{"compound": "triclinic Al₂Ga₃InP₂As₄", "space_group": "No. 1", "system": "P1 configuration, 36% heteroatomic pairs", "method": "PET-OMAD-S (machine-learned potential)", "energy relative to the P1 ordering with 50% unlike pairs [meV/atom]": 1.333}
{"compound": "monoclinic ordered In₀.₂₅Ga₀.₃₇₅Al₀.₃₇₅N", "space_group": "No. 6", "system": "-1.5% equibiaxial strain in (001), other strain components zero", "method": "DFT (PBEsol)", "mean nearest-neighbor separation [Å]": 1.919, "shortest N nearest-neighbour distance [Å]": 1.854, "largest N–ligand distance in the first coordination shell [Å]": 2.159}
{"compound": "tetragonal AlGaO₃", "space_group": "No. 140", "method": "DFT (PBE)", "conduction-band effective mass [m_0]": 0.16}
{"compound": "hexagonal ZrSiC₂", "space_group": "No. 186", "system": "biaxially strained by +2.4% in the (0001) plane", "method": "HSEsol", "theoretical band gap [eV]": 1.63}
{"compound": "rhombohedral ordered Ga₀.₅Al₀.₅As₀.₅Sb₀.₅", "space_group": "No. 160", "system": "at a pressure of 1 GPa", "method": "DFT (PBE)", "cell length a [Å]": 4.197, "cell parameter along the c axis [Å]": 20.63, "volumetric mass density [g/cm3]": 4.644, "mean nearest-neighbor separation [Å]": 2.528}
{"compound": "cubic InF₃", "space_group": "No. 221", "system": "biaxially strained by -3% in the (110) plane", "method": "DFT (PBE)", "average in-plane normal stress (+ tensile, − compressive) [GPa]": -4.531}
{"compound": "GaAl2N3", "space_group": "P3m1", "system": "+2% biaxial strain in the (11-20) plane, other dimensions held", "method": "HSE06@PBE", "theoretical Eg^dir [eV]": 3.906, "measured": "GaAl2N3 (alloy, P63mc): band gap 4.87 eV (film, optical transmittance and reflectance)"}
{"compound": "orthorhombic Pb₂O₃", "space_group": "No. 63", "system": "uniaxial [100] strain of +2%, laterally clamped", "method": "PET-MAD-S 1.6 (machine-learned potential)", "E_strained − E_unstrained [meV/atom]": 3.794, "uniaxial stress (tension positive) [GPa]": 3.896}